Simulation summary

Crystal & Symmetry & System & Theory & Remark & Result & experimental value \\
\hline
EuMg2Bi2 & P-3m1, No. 164 & at a temperature of 300 K & r2SCAN+rVV10 & - & lattice thermal conductivity 6.2 W/(m K); isotopically pure lattice thermal conductivity 6.3 W/(m K); lattice thermal conductivity in 100 nm grains 4.2 W/(m K); lattice thermal diffusivity 4.8 mm²/s; isochoric heat capacity 1.29 MJ/(m³ K); heat capacity weighted anharmonic linewidth percent of frequency 0.73 & thermal conductivity 3.9 W/(m K) (polycrystal, 305 K, less the electrons' part) \\
SnTaF7 & P21/m, No. 11 & negative charge carriers (e⁻) & r2SCAN + SOC & The electrons are so heavy that they may hop rather than move in bands, which the calculation assumes & highest power factor over relaxation time (300 K) 6.2 ×10¹⁰ W/(m K² s); highest power factor over relaxation time (600 K) 9.1 ×10¹⁰ W/(m K² s); highest power factor over relaxation time (900 K) 8.7 ×10¹⁰ W/(m K² s) & - \\
Na6WP4 & P63mc & - & DFT-r2SCAN & - & energy above hull 0.0 meV/atom; cohesive energy 3.09 eV/atom; density 2.88 g/cm³; formation energy with spin-orbit coupling -0.547 eV/atom & - \\
high-temperature BaGeO3 & - & - & DFT-r2SCAN & - & rms displacement along one axis (O, 0 K) 6.5 pm; rms displacement along one axis (O, 300 K) 12.1 pm; rms displacement along one axis (Ge, 0 K) 3.9 pm; rms displacement along one axis (Ge, 300 K) 8.9 pm; rms displacement along one axis (Ba, 0 K) 4.0 pm; rms displacement along one axis (Ba, 300 K) 10.5 pm & - \\
POF & P21, No. 4 & - & r2SCAN+rVV10 & - & highest phonon frequency 1000 cm-1; highest longitudinal phonon frequency at gamma 998 cm-1; mean phonon frequency 411 cm-1; Debye temperature of the mean phonon frequency 788 K; widest phonon gap 89 cm-1; zero point energy 76.4 meV/atom & - \\
CaAuAs & P63/mmc, No. 194 & - & DFT-r2SCAN & - & mean on site force constant (Ca) 51 N/m; mean on site force constant (Au) 85 N/m; mean on site force constant (As) 112 N/m & - \\
Cu2HgSnTe2S2 & C2, No. 5 & positive charge carriers (holes) & r2SCAN + SOC & The undoped crystal's own electrons and holes change the coefficient by 10 μV/K or more up to 10¹⁹ per cm³ at 300 K, up to 10²⁰ at 600 K and up to 10²⁰ at 900 K, and the second set's often at heavier doping and lower temperature too. Those values, of which some even have their sign reversed, hang on the gap, and on giving electrons and holes the same relaxation time. r2SCAN usually makes a gap too narrow. HSE06 gives these bands a gap of 0.51 eV & Seebeck coefficient at 900 K (doping 1e+18 per cm³) -85 μV/K; Seebeck coefficient at 900 K (doping 1e+19 per cm³) -59 μV/K; Seebeck coefficient at 900 K (doping 1e+20 per cm³) 168 μV/K; Seebeck coefficient at 900 K (doping 1e+21 per cm³) 146 μV/K & - \\
TaSb2 & C2/m, No. 12 & positive charge carriers (holes) & HSE06 + SOC & - & Seebeck coefficient at 300 K (doping 1e+18 per cm³) -15 μV/K; Seebeck coefficient at 300 K (doping 1e+19 per cm³) -14 μV/K; Seebeck coefficient at 300 K (doping 1e+20 per cm³) 0 μV/K; Seebeck coefficient at 300 K (doping 1e+21 per cm³) 25 μV/K & - \\
CoPd2 & Immm & - & DFT-r2SCAN & - & highest mode slope 2.8 cm-1/GPa; highest mode Gruneisen parameter 2.19; least Gruneisen parameter of modes from 50 cm-1 2.19; bulk modulus 173 GPa & - \\
Bi4Ta2O11 & P-1 & - & DFT-r2SCAN & - & electronic permittivity 5.67; ionic permittivity 60.9; refractive index 2.38; birefringence 0.084; reflectance below the gap 0.167; electronic polarisability 36.0 Å³ per formula unit & - \\
GeAs2 & Pbam, No. 55 & negative charge carriers (e⁻) & HSE06 + SOC & - & Seebeck coefficient at 900 K (doping 1e+18 per cm³) -630 μV/K; Seebeck coefficient at 900 K (doping 1e+19 per cm³) -435 μV/K; Seebeck coefficient at 900 K (doping 1e+20 per cm³) -254 μV/K; Seebeck coefficient at 900 K (doping 1e+21 per cm³) -115 μV/K & - \\
MgFeIrO6 & P-31c, No. 163 & - & r2SCAN+U & - & percent change of axes for 1 percent of volume (a) 0.27; percent change of axes for 1 percent of volume (c) 0.45 & - \\